Simulation summary

rev-vdW-DF2 run on BiSb3Se3Te3 in R3m, (001) plane strained biaxially by -0.75% finished: cell volume per atom = 30.1 A^3/atom
r2SCAN meta-GGA run on wurtzite GaN in P63mc finished: cell volume per atom = 11.4 A^3/atom [expt.: volume = 11.52 Å³/atom (diffraction)]
DFT (PBE) run on TiSn3O8 in Fmm2, pressure: 3 GPa finished: cell volume per atom = 27.2 A^3/atom
PET-MAD-S 1.6 (machine-learned potential) run on Ti3IrSi4 in Pm, uniaxial strain ∥ [100]: -1.5% finished: cell volume per atom = 14.3 A^3/atom
MACE-MPA-0 (machine-learned potential) run on CV2 in P-3m1 finished: cell volume per atom = 10.9 A^3/atom [expt.: CV2 (Pbcn): volume = 10.99 Å³/atom (diffraction)]
PET-OMAD-S (machine-learned potential) run on Sn7Si3 in Imm2, (001) plane strained biaxially by +2% finished: cell volume per atom = 24.2 A^3/atom
PET-OMat-S (machine-learned potential) run on Ga2InAsSb2 in P3m1 finished: cell volume per atom = 30.1 A^3/atom
MACE-MPA-0 (machine-learned potential) run on LaSc2BO6 in R32 finished: cell volume per atom = 12.3 A^3/atom
r2SCAN meta-GGA run on ZrTiN2 in C2/m, R-3m ordering finished: cell volume per atom = 10.8 A^3/atom
r2SCAN+D3(BJ) run on sulfur diiodide in P42/mnm finished: cell volume per atom = 38.0 A^3/atom
MACE-MPA-0 (machine-learned potential) run on Mg2Hg4S5Se in P3m1 finished: cell volume per atom = 26.5 A^3/atom
DFT (PBEsol) run on zinc-blende ZnS finished: cell volume per atom = 19.2 A^3/atom [expt.: volume = 20.51 Å³/atom (diffraction)]